DFT results

PBEsol run on Ca3AsPO8 in R3m finished: effective mass of electrons = 0.51 mₑ
PBE run on TaAlCSi in R3m finished: length of lattice vector a = 3.052 Å, c lattice constant = 19.81 Å, density ρ = 7.729 g/cm³, mean nearest-neighbor separation = 2.256 Å, shortest interatomic distance = 2.042 Å
LDA run on InAl2ScN4 in R-3m (remark: doubtful: it includes the strain energy of another functional's geometry) finished: mixing energy relative to Sc3InN4 and Al3InN4 in the R-3m structure = 21.03 meV/atom
PBEsol run on Ir3LaB2 in P6/mmm finished: volume per atom = 13.7 Å^3/atom; vs experimental value: volume 13.82 Å³/atom (diffraction)
HSE06@PBE run on C(110) surface in Fd-3m, 3.8 Å film, hydrogen-capped finished: valence band maximum below the vacuum level = 4.48 eV
PBE+D3(BJ) run on In2PBr in Pmn2_1, freestanding sheet, 1 layer finished: ΔH_f = -0.30 eV atom⁻¹
PBE run on Pt(001) surface, 9.9 Å film finished: density of states N(E) averaged over approximately E_F ± 0.2 eV = 1.880 states/eV per atom
r²SCAN run on SnPb2Hg(010) surface in Cm, 6.8 Å film (remark: doubtful) finished: DOS at E_F = 0.357 states/eV per atom